According to r2SCAN+U, B1 K1 Ni1 O3 (space group P213) has a ΔEf of -2.04 eV atom⁻¹.

At the r2SCAN level, Cu2 Ni3 Sc1 (space group Cmmm) shows a ΔEf of -0.21 eV atom⁻¹.

At the r2SCAN level, Hf1 N2 Sr1 (space group P63/mmc) shows a ΔEf of -1.60 eV atom⁻¹.

At the r2SCAN level, CrMnB3 (space group Cmcm) shows a ΔEf of -0.06 eV atom⁻¹.

According to r2SCAN+rVV10, Al5 K1 Sb4 Te2 (space group I-4m2) has a ΔEf of -0.45 eV atom⁻¹.

At the r2SCAN+rVV10 level, Cs2 Cu1 P2 Sc1 (space group P-4m2) shows a ΔEf of -0.81 eV atom⁻¹.

According to PBEsol, Ge1 Sb1 Zr1 (space group P4/nmm) has a ΔEf of -0.68 eV atom⁻¹.

According to r2SCAN, Cu1 Pt2 (space group P-3m1) has a ΔEf of -0.12 eV atom⁻¹.

According to HSE06, N2 O3 Ti3 (space group C2/m) has a ΔEf of -2.45 eV atom⁻¹.

According to r2SCAN+rVV10, NiAs-type AlAs (space group P63/mmc) has a ΔEf of -0.32 eV atom⁻¹. Experiment gives AlAs (F-43m) a formation enthalpy of -27.8 kcal/mol (298 K).

At the r2SCAN level, Na3Ir4Si4 (space group I4/mmm) shows a ΔEf of -0.62 eV atom⁻¹.

At the HSE06+D3 level, H1 In1 O5 Se1 (space group P21/c) shows a ΔEf of -1.09 eV atom⁻¹.

According to r2SCAN+rVV10, Al3 Br6 Sb1 (space group P21) has a ΔEf of -0.98 eV atom⁻¹.

According to r2SCAN, Ag5 La1 (space group P6/mmm) has a ΔEf of -0.16 eV atom⁻¹.

According to r2SCAN+rVV10, BaZn3O4 (space group P21/m) has a ΔEf of -1.91 eV atom⁻¹.

At the r2SCAN level, H2 O4 Sr2 (space group C2/m) shows a ΔEf of -2.00 eV atom⁻¹.

According to r2SCAN, Y3Pd5 (space group Cmcm) has a ΔEf of -0.93 eV atom⁻¹.

At the r2SCAN+rVV10 level, Sc1 Te4 Zr1 (space group P2/m) shows a ΔEf of -1.08 eV atom⁻¹.

According to r2SCAN, C8 Ta1 Ti7 (space group Fm-3m) has a ΔEf of -0.98 eV atom⁻¹.

At the r2SCAN level, B12 Hf1 (space group Fm-3m) shows a ΔEf of -0.20 eV atom⁻¹.

At the r2SCAN+rVV10 level, Bi2 S3 (space group R-3m) shows a ΔEf of -0.42 eV atom⁻¹. Experiment gives Bi2 S3 (Pnma) a formation enthalpy of -143 kJ/mol.

At the r2SCAN level, Cs2 Li1 O4 P1 (space group Pnma) shows a ΔEf of -2.44 eV atom⁻¹.

According to r2SCAN, Cr1 O16 Te7 (space group P1) has a ΔEf of -1.18 eV atom⁻¹.

According to r2SCAN, C10 Ca1 Th1 Y6 (space group Pm) has a ΔEf of -0.41 eV atom⁻¹.